Calculated properties

| Compound | Symmetry | Case | Functional | Remark | Calculated bandgap [eV] | measured |
|---|---|---|---|---|---|---|
| Cu$_{3}$Sn | - | thin (001)-oriented layer, thickness of about 10 Å, with substitution of the outermost Sn by Al | HSE06 hybrid DFT | - | 0.0 | - |
| orthorhombic P$_{2}$Si | Pnma, No. 62 | 2D form, 3 ML | rVV10 | - | 1.3 | bulk P2Si (Pnma): optical gap = 2.06 eV (5.5 K, A-exciton photoluminescence) |
| Mo2As3 | P21/m | (100) surface, 12.0 Å film | r2SCAN meta-GGA | - | 0.0 | - |
| BaIrO$_{5}$(0 0 1) | P$\bar{1}$, No. 2 | film 13.2 angstroms in thickness | HSE06 hybrid DFT | doubtful | 0.4 | - |
| Cd$_{5}$Te$_{6}$Zn(10$\bar{1}$0) | P31m, No. 157 | film 6.8 angstroms in thickness | HSE06 hybrid DFT | - | 2.6 | - |
| CrMnIrSi | F-43m | (110) surface, 8.2 Å film | HSE06 hybrid DFT | doubtful | 0.0 | - |
| LaAu4 | I4/mmm | - | vdW-DF | - | 0.0 | - |
| As$_{3}$GaIn$_{2}$ | Cmc2$_{1}$, No. 36 | - | r2SCAN+D3(BJ) | - | 0.3 | - |
| Se$_{8}$Sn$_{3}$W | P$\bar{3}$m1, No. 164 | - | optB88-vdW | - | 0.0 | - |
| CuO$_{14}$S$_{2}$Te$_{2}$Y$_{2}$ | P$\bar{1}$, No. 2 | - | B3LYP | - | 4.0 | - |
| AgAuCu$_{4}$Ga$_{2}$Te$_{8}$ | Imm2, No. 44 | - | HSE06 hybrid DFT | - | 0.0 | - |
| AsBi$_{2}$S(11$\bar{2}$0) | R$\bar{3}$m, No. 166 | film 6.0 angstroms in thickness | HSE06 hybrid DFT | - | 0.0 | - |
| BaSeAs2O8 | C2/m | - | sX-LDA | - | 3.2 | - |
| SrAg2Te2 | P-3m1 | (10-11) surface, 10.6 Å film | HISS | - | 2.3 | - |
| Ag4Zn | C2/m | (001) surface, 9.0 Å film | HSEsol | - | 0.0 | - |
| Sc2S2Te | Immm | (010) surface, 5.1 Å film | r2SCAN meta-GGA | - | 2.0 | - |
| Ga$_{2}$MgTe$_{4}$(1 0 1) | I$\bar{4}$2m, No. 121 | film 21.4 angstroms in thickness | HSE06 hybrid DFT | - | 1.6 | - |
| AlGaInP$_{3}$ | Cc, No. 9 | - | HISS | - | 2.6 | - |
| ZnO | R3m | - | HSE06 hybrid DFT | - | 2.5 | ZnO (wurtzite, P63mc): band gap = 3.35 eV (300 K, direct) |
| AgAuCa$_{6}$(1 0 0) | I4/mmm, No. 139 | film 5.2 angstroms in thickness | optB88-vdW | - | 0.0 | - |
| AlCuNi(1 1 0) | I4mm, No. 107 | film 8.2 angstroms in thickness | r2SCAN meta-GGA | - | 0.0 | - |
| Au3CuIn2Sn6 | P-3m1 | (10-10) surface, 11.4 Å film | HISS | - | 0.0 | - |
| BaSe$_{3}$Si | C2/m, No. 12 | - | HSEsol | - | 3.0 | - |
| AgF$_{2}$H$_{4}$Sb | I4/mmm, No. 139 | - | HSEsol | - | 0.0 | - |